We ran PBE on RbMnBi in P4/nmm, #129 and found that its mean atomic volume is 34 Å3/atom.
We ran PBEsol on InCu$_7$O$_4$ in C2/m, #12 and found that its mean atomic volume is 14 Å3/atom.
When Ga3SbPAs in P3m1 is calculated with PET-OMAD-S (machine-learned potential), the mean atomic volume is 24 Å3/atom.
When TiPtNi in Imm2, #44 is calculated with PBE, the mean atomic volume is 14 Å3/atom.
When rock salt aluminium nitride is calculated with PBE, the mean atomic volume is 8 Å3/atom. As measured, AlN (P63mc) has a volume of 10.43 Å³/atom (diffraction).
When ε-indium(II) selenide (+3% (0001) biaxial strain) is calculated with PET-OMAD-S+D3(BJ) (machine-learned potential), the mean atomic volume is 28 Å3/atom.
When Pt$_2$Pd in P-3m1, #164 is calculated with PBEsol, the mean atomic volume is 15 Å3/atom.
When NbPtSi2 in P21/m (at 6 GPa) is calculated with PET-OMAD-S (machine-learned potential), the mean atomic volume is 15 Å3/atom.
We ran GFN1-xTB (tight binding) on IrNi$_3$Si$_4$ in Pm, #6 (+1.5% (010) biaxial strain) (remark: doubtful: it relaxed to a cell whose proportions differ from the given one's by over 8%) and found that its mean atomic volume is 14 Å3/atom.
When H$_3$Cu$_2$O$_3$Cl in R-3m, #166 is calculated with r2SCAN, the mean atomic volume is 10 Å3/atom. As measured, it has a volume of 10.50 Å³/atom (diffraction).
We ran MACE-MPA-0 (machine-learned potential) on GeSiO$_4$ in Cm, #8 (25% unlike-species pairs, Cm ordering) and found that its mean atomic volume is 19 Å3/atom.
We ran PBEsol on BaGa$_2$H$_2$ in P-3m1, #164 and found that its mean atomic volume is 17 Å3/atom. As measured, it has a volume of 17.40 Å³/atom (diffraction).
We ran PET-OMAD-S+D3(BJ) (machine-learned potential) on TlGaSSe in P3m1, #156 (+2.25% (0001) biaxial strain) and found that its mean atomic volume is 25 Å3/atom.
When ScAu2P2As in P-6m2 is calculated with PBE+D3(BJ), the mean atomic volume is 22 Å3/atom.
When TaSi$_3$Ge$_4$ in Amm2, #38 is calculated with PBE, the mean atomic volume is 23 Å3/atom.
We ran PET-OMat-S (machine-learned potential) on W$_3$Mo$_2$N$_5$ in Amm2, #38 (-0.8% (100) biaxial strain) and found that its mean atomic volume is 10 Å3/atom.
We ran SevenNet-0 (machine-learned potential) on α-Cs3Sb2Cl9 in P321 (at 4 GPa) and found that its mean atomic volume is 29 Å3/atom. In experiments on Cs3Sb2Cl9 (P321) at ambient pressure, the volume is 33.68 Å³/atom (diffraction).
When PdNiGeSi in Pmn21 (+1.6% biaxial strain in the (001) plane) is calculated with PBEsol, the mean atomic volume is 14 Å3/atom.
When Sb$_{10}$Te$_3$ in R-3m, #166 (-3% (0001) biaxial strain) is calculated with PET-OMat-S (machine-learned potential), the mean atomic volume is 32 Å3/atom. As measured, unstrained Sb10Te3 (R-3m) has a volume of 30.84 Å³/atom (293 K, diffraction).
When Al$_4$HfZrC$_5$ in R3m, #160 (-1% (0001) biaxial strain) is calculated with SevenNet-l3i5 (machine-learned potential), the mean atomic volume is 12 Å3/atom.
We ran PBEsol on GePb$_7$ in P-43m, #215 and found that its mean atomic volume is 38 Å3/atom.
We ran PBEsol on HfZr$_3$O$_8$ in I-42m, #121 (ε_[110] = +0.5%, uniaxial) and found that its mean atomic volume is 11 Å3/atom.
When TaMn$_4$Al$_8$ in I4/mmm, #139 is calculated with PBE, the mean atomic volume is 14 Å3/atom.
We ran PBEsol on SnGe$_3$ in P3m1, #156 (ε_[0001] = -1.2%, uniaxial) and found that its mean atomic volume is 26 Å3/atom.
We ran WC on K$_2$TaNbSe$_6$ in P4/mmm, #123 and found that its mean atomic volume is 26 Å3/atom.
We ran PBEsol on L10 PdFe in P4/mmm (spins alternating (100) planes) and found that its mean atomic volume is 13 Å3/atom.
When AlB$_5$P$_6$ in Amm2, #38 is calculated with GFN1-xTB (tight binding), the mean atomic volume is 18 Å3/atom.
We ran Stillinger-Weber (force field) on CdHgZnTe$_3$ in Cm, #8 and found that its mean atomic volume is 32 Å3/atom.
When InAlN2 in P3m1 (+0.75% uniaxial strain along [0001]) is calculated with CHGNet 0.3.0+D3(BJ) (machine-learned potential), the mean atomic volume is 13 Å3/atom.
We ran MACE-MPA-0 (machine-learned potential) on MgZnGe$_2$O$_6$ in R3, #146 and found that its mean atomic volume is 10 Å3/atom.
When NiAs-type ScTe in P63/mmc (+2% biaxial strain in the (0001) plane) is calculated with AM05, the mean atomic volume is 25 Å3/atom.
When WMoSeTe$_3$ in P3m1, #156 (P = 1 GPa) is calculated with LDA, the mean atomic volume is 22 Å3/atom.